{"compound": "As3Ga3In2Sb2", "space_group": "Imm2, no. 44", "system": "(100) face, 8.5 Å slab", "method": "LDA", "calculated band-gap energy [eV]": 0.77}
{"compound": "PtRb2Te2", "space_group": "Immm, no. 71", "system": "(100) face, 8.0 Å slab", "method": "HISS+SOC", "calculated band-gap energy [eV]": 0.00}
{"compound": "Au3In4Sn2", "space_group": "I-4m2", "system": "(100) surface, 4.6 Å film", "method": "HSEsol", "calculated band-gap energy [eV]": 0.00}
{"compound": "FeLaNSn", "space_group": "P4/nmm, no. 129", "method": "PBEsol+DMFT", "calculated band-gap energy [eV]": 0.00}
{"compound": "AgCuF3", "space_group": "Pnma, no. 62", "system": "(100) face, 8.3 Å slab", "method": "HISS", "remark": "doubtful: the cells may differ in a second way, such as a distortion that only some of them made, so their differences needn't come from the stated change", "calculated band-gap energy [eV]": 3.94}
{"compound": "Heusler AlTiZr2", "system": "(110) face, 4.8 Å slab", "method": "r2SCAN+D3(BJ)-ATM", "calculated band-gap energy [eV]": 0.00}
{"compound": "InSbSe3", "space_group": "Pnma", "system": "(100) surface, 10.1 Å film", "method": "PBEsol+D3(BJ)", "calculated band-gap energy [eV]": 0.74, "measured": "bulk InSbSe3 (Pnma): band gap = 0.92 eV (optical measurement)"}
{"compound": "AlO3V", "space_group": "P2_1/m, no. 11", "system": "(100) face, 14.7 Å slab", "method": "PBEsol+U", "remark": "not the ground state", "calculated band-gap energy [eV]": 1.56}